{"formula": "Pb4S3Se2Sr", "sg": "Immm", "xc": "PET-OMat-S (machine-learned potential)", "max. Γ phonon freq. (computed cell) [cm⁻¹]": 212.4, "enthalpy of mixing ΔH_mix from the Immm end members SrPb4Se5 and SrPb4S5 [meV atom⁻¹]": 13.86}
{"formula": "Cs3H4Pd2Rb", "sg": "Amm2", "xc": "MACE-MPA-0 (machine-learned potential)", "max. Γ phonon freq. (computed cell) [cm⁻¹]": 1660, "enthalpy of mixing ΔH_mix from the I4/mmm end members Cs2PdH2 and Rb2PdH2 [meV atom⁻¹]": 3.551}
{"formula": "KUO3", "sg": "Pm-3m", "xc": "DFT-r2SCAN", "max. Γ phonon freq. (computed cell) [cm⁻¹]": 820.1, "largest single-site spin moment (m_max) [μ_B]": 1.081, "lab value": "ordered moment 0.2 μB (for U, roughly, at a low temperature, by neutron diffraction, on a powder)"}
{"formula": "Ag6La7NdRh2", "sg": "Fmm2", "xc": "PET-OMat-S (machine-learned potential)", "max. Γ phonon freq. (computed cell) [cm⁻¹]": 131.4}
{"formula": "Au3Mn4RhSb4", "sg": "P-43m", "xc": "SevenNet-l3i5 (machine-learned potential)", "max. Γ phonon freq. (computed cell) [cm⁻¹]": 201.1, "enthalpy of mixing ΔH_mix from the F-43m end members MnRhSb and MnAuSb [meV atom⁻¹]": -26.3}
{"formula": "SnPb2Mg2Se2Te3", "sg": "Imm2", "xc": "PET-MAD-S 1.6 (machine-learned potential)", "max. Γ phonon freq. (computed cell) [cm⁻¹]": 226.6}
{"formula": "TiNi5", "sg": "F-43m", "xc": "DFT-PBEsol", "max. Γ phonon freq. (computed cell) [cm⁻¹]": 464.3, "Poisson's ratio (Hill)": 0.286, "speed of sound (longitudinal, polycrystalline) [km s⁻¹]": 6.577, "polycrystalline transverse sound velocity [km s⁻¹]": 3.602, "θ_D from elastic constants [K]": 532.6}
{"formula": "Fe9S6Se2", "sg": "I4/mmm", "xc": "SevenNet-l3i5 (machine-learned potential)", "max. Γ phonon freq. (computed cell) [cm⁻¹]": 411.2}
{"formula": "Co4FeMnNi4", "sg": "Pmm2", "xc": "DFT-r2SCAN", "remark": "doubtful", "max. Γ phonon freq. (computed cell) [cm⁻¹]": 295.2, "enthalpy of mixing ΔH_mix from the Pmmm end members MnFe5Ni4 and MnCo5Ni4 [meV atom⁻¹]": 18.42}
{"formula": "EuZn2SiGe", "sg": "Cmcm", "xc": "PET-OMat-S (machine-learned potential)", "max. Γ phonon freq. (computed cell) [cm⁻¹]": 334.2, "enthalpy of mixing ΔH_mix from the I4/mmm end members EuZn2Si2 and EuZn2Ge2 [meV atom⁻¹]": 2.790}
{"formula": "O3SeZn2", "sg": "Pn-3m", "xc": "MACE-MPA-0 (machine-learned potential)", "max. Γ phonon freq. (computed cell) [cm⁻¹]": 348.8}
{"formula": "AlAsGaSb", "sg": "Cmmm", "xc": "DFT-PBEsol", "max. Γ phonon freq. (computed cell) [cm⁻¹]": 360.4, "enthalpy of mixing ΔH_mix from the Cmmm end members Al2SbAs and Ga2SbAs [meV atom⁻¹]": 7.676}